First-principles data

AlScZr2 (P4mm) by DFT (PBEsol) -> resistivity ρ at 300 K 52.0 μΩ-cm
Zn5S3SeTe (R3m), -1.5% biaxial strain in the (10-10) plane by DFT (r2SCAN) -> softest optical mode frequency at q = 0 (negative if unstable) 35.34 cm⁻¹
Cd3ZnSe3Te (Pm) by PET-OMat-S (machine-learned potential) -> formation enthalpy -0.59 eV per atom
Ti3Ru3C2N4 (P3m1) by r2SCAN+SOC -> formation enthalpy -0.62 eV per atom
GaSe2 (P-1) by PET-OMat-S+D3(BJ) (machine-learned potential) -> mean atomic volume 24.9 Å^3/atom
Pt2AgAu5 (I4/mmm), -2% uniaxial strain along [110] by DFT (PBEsol) -> theoretical band-gap energy 0.00 eV
3R-MoSe2 (R3m) by AK13 -> theoretical band-gap energy 1.30 eV [measured: MoSe2 (R3m): optical gap = 1.54 eV (nanostructure, 1 layer, photoluminescence)]
SiGe3 (R3m) by Tersoff (force field) -> mean atomic volume 21.9 Å^3/atom
Na2CoSnI6 (R3) by DFT (PBEsol) (remark: without LO-TO splitting) -> highest-frequency Γ mode without LO–TO splitting 143 cm⁻¹
WGe2 (I4/mmm), +0.5% uniaxial strain along [110] by hybrid DFT (HSE06) (remark: without LO-TO splitting) -> highest-frequency Γ mode without LO–TO splitting 283 cm⁻¹
MgV2Ga4 (I4/mmm) by r2SCAN+rVV10 -> density of states N(E) averaged over approximately EF ± 0.2 eV 0.429 states/eV per atom
LaSbAs (P-6m2) by optB88-vdW (remark: doubtful) -> average Fermi velocity 6.348 10⁵ m/s
HgRhNiIn (F-43m) by WC -> density of states N(E) averaged over approximately EF ± 0.2 eV 0.636 states/eV per atom, average Fermi velocity 4.511 10⁵ m/s
Ca3MgTe4 (P-43m) by PET-OMat-S (machine-learned potential) -> isotropic shear modulus μ (Hill approximation) 4.59 GPa, VRH-averaged elastic modulus E 13.04 GPa, largest normal-mode wavenumber at the simulation cell's Brillouin-zone center 223.1 cm⁻¹, ΔE_mix vs. F-43m MgTe and F-43m CaTe 14.56 meV per atom, Poisson's ratio from the Hill-averaged bulk and shear moduli 0.420, polycrystalline longitudinal sound velocity 3.213 km s⁻¹
CsMgCuSe2 (Cmme) by DFT (PBEsol) -> average ε∞ 5.119, n∞ (orientational average) 2.263
La3CuSnSe7 (P6_3), -2.4% biaxial strain in the (0001) plane by DFT (PBEsol) (remark: doubtful) -> static relative permittivity 18.0
Y2LuAlO6 (R-3), +1% biaxial strain in the (10-10) plane by HSE06+BSE -> BSE refractive index at 589 nm 2.080
Zr2Ag3 (I4/mmm) by GAM -> mean atomic volume 20.5 Å^3/atom
VNi2Si2 (I4/mmm) by optB86b-vdW -> formation enthalpy -0.38 eV per atom
ZrS3 (P2_1/m), -3% uniaxial strain along [010] by rVV10 -> softest optical mode frequency at q = 0 (negative if unstable) 77.19 cm⁻¹
YTlS2 (R-3m) by DFT (PBEsol) -> softest optical mode frequency at q = 0 (negative if unstable) 50.02 cm⁻¹, average ε∞ 7.607, n∞ (orientational average) 2.758, Δn (ne − no) 0.135
Ca5SeS3Te (Cm), on the lattice of Sr5SeS3Te by DFT (PBEsol) (remark: without LO-TO splitting) -> highest-frequency Γ mode without LO–TO splitting 202 cm⁻¹
Hf2TeSe (Pc) by N12-SX -> theoretical band-gap energy 0.00 eV
BaCaBeSb2 (Cmc2_1), +1.6% biaxial strain in the (100) plane, other dimensions held by DFT (r2SCAN) (remark: without LO-TO splitting) -> highest-frequency Γ mode without LO–TO splitting 345 cm⁻¹
Ga5PAs3Sb (Imm2) by DFT (r2SCAN) -> density ρ 5.161 g/cc, average nearest-neighbour interatomic distance 2.459 Å, lattice parameter along the a axis 4.045 Å, b 4.046 Å, cell length c 28.55 Å, ⟨dNN⟩ (Ga site, 4-fold coordination) 2.477 Å
Be2SeTe (I-42d), +2.25% biaxial strain in the (100) plane, other dimensions held by hybrid DFT (HSE06) -> theoretical band-gap energy 2.96 eV
CaAl2O4 (P2_1/m) by DFT (r2SCAN) -> average distance from Al to its 6 nearest neighbors 1.909 Å
InSe (C2/m) by HSE06+D3 -> lattice parameter along the a axis 11.53 Å, b 4.075 Å, cell length c 5.101 Å, density ρ 5.705 g/cc, average nearest-neighbour interatomic distance 2.664 Å, interaxial angle β in the conventional cell 109.6 ° [measured: InSe (phase not stated): density = 5.55 g/cm³]
CaAu2Ag2 (I4/mmm) by MS2 (remark: doubtful: it includes the strain energy of another functional's geometry) -> formation enthalpy -0.31 eV per atom
Au3Ag3Al2 (P-62m) by BEEF-vdW -> density of states N(E) averaged over approximately EF ± 0.2 eV 0.234 states/eV per atom
In2Ga3As4Sb (Cm) by r2SCAN+D3(BJ)-ATM -> formation enthalpy -0.35 eV per atom
BiInF6 (R-3) by PET-MAD-S 1.6 (machine-learned potential) (remark: doubtful: it relaxed to a cell whose proportions differ from the given one's by over 8%; without LO-TO splitting) -> highest-frequency Γ mode without LO–TO splitting 539 cm⁻¹